First-principles data

When undoped ZnIn2Se4 (I-4) is measured, the band gap is 1.82 eV. Calculations on the point defect Sn_{In} (site 2 of 2) in defect chalcopyrite zinc indium selenide (-1% (001) epitaxial strain, dopant fraction 1/10) with LDA yield a computed widest gap near the Fermi level of 0.637 eV and a computed gap between filled and empty levels of 0.000 eV.
In experiments on undoped SiO2 (quartz, P3121), the band gap is 9.0 eV (approximate). With PBE, we obtain for Ga substituting for Si in alpha-quartz SiO2 in P3221 (1 in 9) a computed widest gap near the Fermi level of 5.123 eV and a computed gap between filled and empty levels of 0.000 eV.
In experiments on undoped Si3N4 (Fd-3m), the band gap is 5.05 eV. Calculations on the point defect Hf_{Si} in willemite-II trisilicon tetranitride (1 in every 12 substituted) with HSE06@PBE yield a computed widest gap near the Fermi level of 4.963 eV and a computed gap between filled and empty levels of 4.963 eV.
Calculations on a neutral Hg-on-Zn antisite in HgZnSe2 in R3m (28-atom cell) with HSEsol yield a computed widest gap near the Fermi level of 0.539 eV and a computed gap between filled and empty levels of 0.539 eV.
Calculations on a neutral N vacancy in Ge2N2O in Cmc21 (30-atom cell) with HSE06@PBE yield a computed widest gap near the Fermi level of 1.696 eV, a computed gap between filled and empty levels of 0.891 eV, a net spin moment of the cell of 1 μB and a largest spin moment on one atom of 0.108 μB.
Calculations on the point defect Au_{Mg} (site 2 of 3) in LiMg6GaO8 in P4/mmm (1 in every 12 substituted) with r²SCAN0 (remark: doubtful) yield a computed widest gap near the Fermi level of 2.351 eV.
Experimentally, Si (P63/mmc) has a band gap of 1.2 eV (4-layer polytype, optical transmission). With PBE+SOC, we obtain for hexagonal diamond Si in P63/mmc a computed widest gap near the Fermi level of 0.403 eV and a computed gap between filled and empty levels of 0.403 eV.
Calculations on a neutral S vacancy (next to 1 Hf and 2 Ti) in a sheet of Hf2ZrTiS8 (36-atom cell) with PBE (remark: doubtful: the moment doesn't fit the electron count, so bands are partly filled on this k-mesh) yield a computed widest gap near the Fermi level of 0.936 eV and a computed gap between filled and empty levels of 0.000 eV.
Calculations on the point defect S_{P} (site 3 of 5) in In2GaAl2P5 in Cm (1 in every 15 substituted) with PBEsol+D3 yield a computed widest gap near the Fermi level of 0.662 eV and a computed gap between filled and empty levels of 0.000 eV.
In experiments on undoped GaInO3 (β-Ga2O3 type, C2/m), the band gap is 3.3 eV (approximate). With LDA, we obtain for the point defect Zn_{In} (3-fold site) in GaInO3 in R3 (Zn doping level: 25%) a computed widest gap near the Fermi level of 1.633 eV and a computed gap between filled and empty levels of 0.000 eV.
In the lab, CuYO2 (phase not stated) shows an optical gap of 3.5 eV. With PBEsol, we obtain for delafossite CuYO2 in R-3m a computed widest gap near the Fermi level of 2.609 eV and a computed gap between filled and empty levels of 2.609 eV.
With PBEsol, we obtain for a neutral Li vacancy in LiNbF6 in R-3 (32-atom cell) a computed widest gap near the Fermi level of 5.289 eV and a computed gap between filled and empty levels of 0.000 eV.
Experimentally, CdZn3O4 (alloy, P63mc) has a band gap of 2.46 eV (film, near-band-edge luminescence). Calculations on CdZn3O4 in P3m1 with mBJ yield a computed widest gap near the Fermi level of 1.755 eV and a computed gap between filled and empty levels of 1.755 eV.
Calculations on a nanosheet of ZrSSe with GFN1-xTB (tight binding) yield a computed widest gap near the Fermi level of 0.749 eV and a computed gap between filled and empty levels of 0.749 eV.
With r²SCAN+rVV10, we obtain for a neutral Li interstitial in SnC in P63mc (48-atom cell) a computed widest gap near the Fermi level of 1.017 eV and a computed gap between filled and empty levels of 0.000 eV.
Calculations on MgZn5S3Te3 in Pm with HSE06 yield a computed widest gap near the Fermi level of 1.735 eV and a computed gap between filled and empty levels of 1.735 eV.
Experimentally, Mo2Se3Te (alloy, P63/mmc) has an optical gap of 1.42 eV (1 layer, photoluminescence peak). Calculations on a vanadium dopant on a Mo site (next to 3 Se and 3 Te) in Mo2Se3Te in P3m1 (1 in every 8 substituted) with LDA yield a computed widest gap near the Fermi level of 0.357 eV and a computed gap between filled and empty levels of 0.000 eV.
With HSE06, we obtain for SnGe2Si5 in R3m a computed widest gap near the Fermi level of 0.661 eV and a computed gap between filled and empty levels of 0.661 eV.
With HSEsol, we obtain for a nanosheet of InSbSe2Te a computed widest gap near the Fermi level of 0.997 eV and a computed gap between filled and empty levels of 0.997 eV.
Calculations on the point defect Cl_{O} (site 2 of 6) in titanium orthosilicate in P2 (1 in every 24 substituted) with r²SCAN yield a computed widest gap near the Fermi level of 3.483 eV and a computed gap between filled and empty levels of 0.586 eV.
As measured, undoped GeO2 (rutile, P42/mnm) has an optical gap of 5.35 eV (direct-allowed transition). With optB88-vdW, we obtain for the point defect F_{O} in argutite (germanium(IV) oxide) (1 in every 16 substituted) a computed widest gap near the Fermi level of 0.324 eV and a computed gap between filled and empty levels of 0.000 eV.
In the lab, ZnGa2Te4 (I-4) shows a band gap of 1.35 eV (defect chalcopyrite, 298 K). Calculations on defect chalcopyrite zinc gallium telluride in I-4 with LDA yield a computed widest gap near the Fermi level of 0.919 eV and a computed gap between filled and empty levels of 0.919 eV.
With mBJ, we obtain for the point defect Bi_{As} in Al2PAs in R3m (1 in every 13 substituted) a computed widest gap near the Fermi level of 1.901 eV and a computed gap between filled and empty levels of 1.901 eV.
Calculations on the point defect Bi_{Sn} (site 1 of 2) in HfSn2GeO8 in Cmm2 (1 in every 4 substituted) with mBJ yield a computed widest gap near the Fermi level of 1.474 eV and a computed gap between filled and empty levels of 0.000 eV.